First-principles data

ordered Ga0.5Al0.5N (P-4m2), at 2.5 GPa / PET-MAD-S 1.6+D3(BJ) (machine-learned potential) / volume per atom 10.7 Å³ per atom
CoAuSn (I4/mmm) / DFT-r2SCAN / volume per atom 17.0 Å³ per atom
Sr4AgAs (P2/m) / rVV10 / volume per atom 42.0 Å³ per atom
MgTaRh2 (I4/mmm) / rev-vdW-DF2 / volume per atom 15.3 Å³ per atom
Sc2GeSe (R-3m) / DFT-r2SCAN / volume per atom 20.9 Å³ per atom
CoNiGeSi (Pmc21) / HISS / volume per atom 12.0 Å³ per atom
dhcp palladium (P63/mmc), under uniaxial strain of +0.8% in the [11-20] direction / DFT-HSE06 / volume per atom 14.8 Å³ per atom [lab value: unstrained Pd (Fm-3m): volume = 14.75 Å³/atom (diffraction)]
rhombohedral lanthanum gallate, at 5 GPa / DFT-r2SCAN / volume per atom 11.5 Å³ per atom [lab value: LaGaO3 (R-3c) at ambient pressure: volume = 11.91 Å³/atom (diffraction)]
Au2HgSnSSe3 (Cm) / PET-OMAD-S (machine-learned potential) / volume per atom 25.5 Å³ per atom
SrLa3Al8 (P3m1) / DFT-PBEsol / volume per atom 22.1 Å³ per atom
rock-salt zirconium monoxide (Fm-3m) / DFT-PBEsol / volume per atom 11.6 Å³ per atom [lab value: volume = 12.33 Å³/atom (diffraction)]
ordered Al2Sb0.5As0.5Bi (I-4) / PBE0 / volume per atom 28.7 Å³ per atom
NbPt2Ge3 (Pm) / PET-OMat-S (machine-learned potential) / volume per atom 17.4 Å³ per atom
Ba2NF (R-3m), (0001) in-plane biaxial strain of +1.6% / DFT-r2SCAN / volume per atom 23.3 Å³ per atom
Li2BaGeSe2S2 (Fmm2) / DFT-PBEsol / volume per atom 23.3 Å³ per atom
Cd3SnS3Se (R3m) / DFT-r2SCAN / volume per atom 22.0 Å³ per atom